First-principles data

At the PET-OMat-S (machine-learned potential) level, monoclinic KTlIn2Cl4 (space group P2/m, No. 10) shows a lowest optical phonon frequency at Γ (imaginary shown as negative) of 13.48 cm⁻¹. According to WC, gamma-TaNO (+1.6% (100) biaxial strain) has a theoretical smallest valence-to-conduction band gap at the same k-point of 2.316 eV. Experimentally, unstrained TaNO (C2/m) has a smallest direct gap of 2.59 eV (powder, optical). At the r2SCAN+D3(BJ) level, tetragonal Na2I3BrF2 (space group I4mm, No. 107) shows a directionally averaged hole effective mass (harmonic mean) of 0.994 mₑ. At the DFT-HSE06 level, orthorhombic Rh5CuAl6 (space group Cmmm, No. 65) shows an electronic DOS in a window of about ±0.4 eV centered on the Fermi energy of 0.267 states/eV per atom. According to HSE06@PBE, an ultrathin sheet of hafnium disulfide has a VBM depth below vacuum of 7.0 eV. At the DFT-r2SCAN level, CoNi2Cu2Al5 (space group P4mm) shows an electronic DOS in a window of about ±0.2 eV centered on the Fermi energy of 0.287 states/eV per atom, a spin polarization near the Fermi level of -3.56 % and a largest on-site spin moment of 0.857 Bohr magnetons. According to v2-sregTM, cubic NdVO3 (space group Pm-3m, No. 221) (remark: doubtful) has a net magnetic moment μ of 1.0 μB/atom. At the DFT-HSE06 level, tetragonal SrCuSeF (space group P4/nmm, No. 129) shows an average volume per atom of 18 A^3/atom. When it is measured, the volume is 18.25 Å³/atom (diffraction).